We ran DFT-HSE06 on In3AlPNSb2 (Pm) (remark: doubtful: the cell and its end members may not have kept one structure) and found that its mixing energy relative to In3AlP2Sb2 and In3AlN2Sb2 in the Pm structure is 74.43 meV atom⁻¹.
We ran SCAN+rVV10 on TaCu (Pmmn) and found that its theoretical band gap is 0.00 eV.
We ran PET-OMAD-S (machine-learned potential) on rock-salt yttrium monoselenide and found that its G_Hill is 24.12 GPa, its VRH Young's modulus is 65.51 GPa, its elastic tensor component C11 is 201.4 GPa, its elastic tensor component C12 is 14.75 GPa, its elastic tensor component C44 is 4.93 GPa and its maximum zone-centre phonon frequency ω_max of the modelled cell is 209.5 1/cm.
We ran DFT-r2SCAN on monoclinic HfO2 (P21/c) (-1.2% uniaxial strain along [100]) and found that its theoretical direct band gap is 4.711 eV. Experiment gives unstrained HfO2 (monoclinic, P21/c) a smallest direct gap of 5.61 eV (powder, 300 K, diffuse reflectance).
When ZnSiPSb (Cc) (-0.75% biaxial strain in the (001) plane) is calculated with DFT-HSE06, the theoretical direct band gap is 1.538 eV.
When Ir2NiCuAl4 intermetallic (Cmmm) is calculated with DFT-PBEsol (remark: without LO-TO splitting), the highest Γ-point phonon frequency is 419 1/cm.
When the scandium bismuth selenide ScBiSe3 (P21/m) is calculated with DFT (LDA), the atomic volume is 26.0 Å3/atom.
We ran r²SCAN+D4 on BaSr2H3O3Br3 (R3) and found that its atomic volume is 20.2 Å3/atom.
When the silver rubidium gallium fluoride AgRb2GaF6 (P-3m1) is calculated with DFT-PBEsol, the theoretical band gap is 2.96 eV.
We ran OFR2 on ZrTiGe2O8 (I-4) and found that its atomic volume is 9.9 Å3/atom.
We ran DFT (LDA) on D022 vanadium trialuminide (+1.6% uniaxial strain along [100]) and found that its atomic volume is 14.2 Å3/atom.
When LiZnN (F-43m) is calculated with GW (G0W0 from PBE), the theoretical band gap is 1.43 eV. Experimentally, it has a band gap of 1.98 eV (photoacoustic spectroscopy).
We ran AM05 on titanium nitride (Pm-3m) and found that its average DOS within approximately ±0.2 eV of the Fermi level is 0.810 states/eV per atom.
We ran r²SCAN+D4 on α-B (R-3m) (+2.4% biaxial strain in the (0001) plane) (remark: without LO-TO splitting) and found that its highest Γ-point phonon frequency is 1170 1/cm.
We ran DFT-PBEsol on Sn2STe (R-3m) (remark: without LO-TO splitting) and found that its highest Γ-point phonon frequency is 212 1/cm.
When AlLa2 intermetallic (P4/mmm) is calculated with MACE-MPA-0 (machine-learned potential) (remark: without LO-TO splitting), the highest Γ-point phonon frequency is 205 1/cm.
When the niobium zirconium carbide NbZr5C6 (P-3m1) is calculated with PET-OMAD-S (machine-learned potential), the B0 is 230 GPa.
We ran PET-OMAD-S (machine-learned potential) on BaSrAg2Ge6 (Amm2) and found that its B0 is 62 GPa.
When K2FBr (R-3m) is calculated with DFT (LDA), the theoretical direct band gap is 3.644 eV.
We ran DFT-HSE06 on the rubidium lead cadmium selenide Rb2PbCd2Se4 (C2/m) (+2% uniaxial strain along [010]) and found that its theoretical band gap is 2.03 eV.
When the indium gallium aluminum antimonide InGa2AlSb4 (R3m) is calculated with HISS, the theoretical band gap is 0.90 eV.
We ran DFT-HSE06 on K2AlF5 (P4/mmm) and found that its theoretical density is 2.501 g/cm3, its mean nearest-neighbour distance is 2.059 Å, its length of lattice vector a is 5.987 Å, its c lattice constant is 3.707 Å and its average K-site bond length (10 nearest neighbors) is 2.865 Å. In experiments on it, a = 5.97, c = 3.7 Å (Cs2MnF5 structure type, tetragonal, powder). In experiments on K2AlF5 (K2AlF5-2, orthorhombic Pbcn), the density is 2.959 g/cm³ (single crystal, 293 K, X-ray density, single-crystal X-ray diffraction).
When ZrPt2S2Te4 (P3m1) (at 0.5 GPa) is calculated with optB88-vdW, the atomic volume is 24.8 Å3/atom.
We ran DFT (LDA) on PbZn3SSe3 (Pmm2) and found that its CBM effective mass is 0.27 m_e.
We ran vdW-DF3-opt2 on PtGaAgZn intermetallic (P4mm) and found that its average DOS within approximately ±0.2 eV of the Fermi level is 0.330 states/eV per atom.
We ran DFT-r2SCAN on Ba2Sr2InGa3Al4 (I4mm) (+1.5% shear strain between [110] and [001]) and found that its lowest optical-branch frequency at the BZ center (negative for an imaginary mode) is 65.93 1/cm.
When Mo2GeSi3 (P4/nmm) is calculated with PET-OMAD-S (machine-learned potential), the elastic tensor component C44 is 151.1 GPa, the Hill-averaged Poisson ratio is 0.193, the aggregate compressional wave velocity VP is 7.471 km/s, the transverse elastic wave velocity in the polycrystal is 4.609 km/s and the Debye characteristic temperature from elastic data is 633.4 K.
We ran PET-OMAD-S (machine-learned potential) on the cadmium indium tin oxide CdIn2SnO6 (R-3) and found that its elastic tensor component C44 is 44.26 GPa, its Hill-averaged Poisson ratio is 0.312, its aggregate compressional wave velocity VP is 5.518 km/s, its transverse elastic wave velocity in the polycrystal is 2.884 km/s and its Debye characteristic temperature from elastic data is 404.2 K.
When the gold indium antimonide Au2In2Sb (P-3m1) (-4.5% uniaxial strain along [11-20], other dimensions held) is calculated with r²SCAN+D4, the theoretical band gap is 0.00 eV.
When NbRhGe (F-43m) is calculated with RPA@r²SCAN, the ΔHf is -0.60 eV atom⁻¹.
When the rubidium yttrium thallium telluride RbY2TlTe4 (P-6m2) is calculated with DFT-PBEsol, the theoretical band gap is 0.91 eV.
When In4AlP4As (Imm2) is calculated with r²SCANh, the atomic volume is 25.0 Å3/atom.